Calculated properties

At the DFT-PBE level, rhombohedral intermetallic NiZn [#166] shows a V/N of 12.2 Å³ per atom. In experiments on NiZn (Pm-3m), the volume is 12.30 Å³/atom (diffraction). According to PET-OMAD-S (machine-learned potential), tetragonal intermetallic MgPd6Au [#123] (biaxial ε∥ = +3%, (110) plane) has a V/N of 15.5 Å³ per atom. At the MACE-MPA-0 (machine-learned potential) level, cubic intermetallic VMn2Hf [#225] shows a V/N of 13.7 Å³ per atom. At the DFT-PBE level, LuCo2GeSi [I4mm] shows a V/N of 14.8 Å³ per atom.